DFT results

When In2B2NAs3 [Amm2] is calculated with r2SCAN, the cell volume per atom is 18.1 Å³ per atom.

We ran HSE06 on rhombohedral magnesium lanthanum tantalum oxide (Mg2LaTaO6) [R-3, no. 148] and found that its calculated Eg is 5.92 eV.

When orthorhombic nickel digermanide [Cmce, no. 64] (-1% biaxial strain in the (010) plane) is calculated with r2SCAN, the cell volume per atom is 14.6 Å³ per atom.

When triclinic C4H8N2O2Se [P-1, no. 2] (+0.5% biaxial strain in the (010) plane) is calculated with r2SCAN+D3(BJ), the strain energy per atom is -0.002 meV atom⁻¹ and the mean in-plane stress σ∥ (positive = tensile) is 0.109 GPa.

We ran PBEsol+DMFT on rhombohedral silver molybdenum bromide (Ag2MoBr6) [R-3, no. 148] (-0.5% uniaxial strain along [11-20]) and found that its max. long-lived d moment (PM state) is 2.176 μB and its largest instantaneous d-electron local moment is 2.612 μB.

When Ba2CuInO3S [P4/nmm] (+4.5% shear strain between [110] and [001]) is calculated with MN15, the strong-absorption onset (α = 10 μm⁻¹) is 5.126 eV, the reflectivity at 589 nm is 12.45 %, the index of refraction n for 589 nm light is 2.090, the optical constant k at λ = 589 nm is 0.000, the index of refraction n for 193 nm light is 2.295 and the optical constant k at λ = 193 nm is 0.594.

We ran HSE06 on orthorhombic HgSr2AsSb [Cmc21, no. 36] and found that its lattice constant a is 4.608 Å, its cell parameter along the b axis is 16.99 Å, its lattice parameter c is 7.996 Å, its volumetric mass density is 6.075 g/cm³, its mean nearest-neighbour distance is 2.938 Å and its shortest Hg–neighbor distance in the first coordination shell is 2.757 Å.

When trigonal VTi3C2P2 [P-3m1, no. 164] (+2.4% uniaxial strain along [0001]) is calculated with HSE06, the calculated Eg is 0.00 eV.

When cubic barium thallium niobium oxide (Ba2TlNbO6) [Fm-3m, no. 225] is calculated with PBEsol (remark: doubtful), the mh* (harmonic average over directions) is 0.651 mₑ.

When orthorhombic barium carbide (Ba3C) [Cmme, no. 67] is calculated with rev-vdW-DF2, the cell volume per atom is 41.4 Å³ per atom.

When pseudobrookite-type TiGa2O5 is calculated with r2SCAN, the calculated Eg is 3.38 eV.

When rhombohedral ordered In0.25Sc0.75N [R3m, no. 160] is calculated with GW (G0W0 from r2SCAN), the calculated direct band gap is 2.656 eV.

We ran PBEsol on monoclinic scandium hafnium tantalum carbide (ScHf2TaC4) [P2/m, no. 10] and found that its cell volume per atom is 11.8 Å³ per atom.

When monoclinic sulphur [C2/c, no. 15] (+3% shear strain between [010] and [001]) is calculated with r2SCAN+D3(BJ), the calculated Eg is 1.71 eV. In experiments on unstrained S (native sulfur, Fddd), the band gap is 2.6 eV (approximate).

When YCuZnIn2 [I4mm] is calculated with PET-OMat-S (machine-learned potential), the B0 is 71 GPa.

We ran r2SCAN on tetragonal Ca2Cs2AsSb [P4mm, no. 99] and found that its B0 is 20 GPa.

When rhombohedral perovskite potassium niobium oxide is calculated with PBEsol, the cell volume per atom is 12.8 Å³ per atom. In the lab, KNbO3 (P4mm) shows a volume of 12.98 Å³/atom (diffraction).

When tetragonal Ga2Co2ZrHfMg2 [P-4m2, no. 115] (on the lattice of Mg2HfZrRh2Ga2) is calculated with PBEsol, the calculated Eg is 0.00 eV.

When orthorhombic Ti2BAs [Cmcm, no. 63] is calculated with HSE06, the E_form is -0.84 eV per atom.

When hexagonal Ni3In2Bi intermetallic [P6/mmm, no. 191] (P6/mmm order with 67% unlike pairs) is calculated with PBEsol, the cell volume per atom is 17.4 Å³ per atom.

When Sr3SnSe [Pm-3m] is calculated with r2SCAN, the calculated Eg is 0.29 eV.

We ran DD-r2SCANH on rutile MgF2 [P42/mnm] and found that its calculated direct band gap is 13.67 eV. In the lab, it shows a band gap of 12.4 eV (reflectance).

When rhombohedral strontium cobalt zinc oxide (Sr3CoZnO6) [R-3c, no. 167] (spins ferromagnetic) is calculated with r2SCAN, the lattice constant a is 9.516 Å, the lattice parameter c is 10.84 Å, the volumetric mass density is 5.665 g/cm³ and the mean nearest-neighbour distance is 2.094 Å. Experimentally, Sr3CoZnO6 (K4CdCl6 type, R-3c) has a = 9.552, c = 10.888 Å.

When trigonal zirconium carbide (Zr6C) [P-31m, no. 162] is calculated with PBEsol, the elastic constant C33 is 175.1 GPa, the elastic constant C44 is 42.01 GPa, the Poisson's ratio νH in the Hill approximation is 0.304, the polycrystalline P-wave velocity is 5.133 km/s, the aggregate shear-wave velocity VS is 2.722 km/s and the ΘD (elastic) is 331.3 K.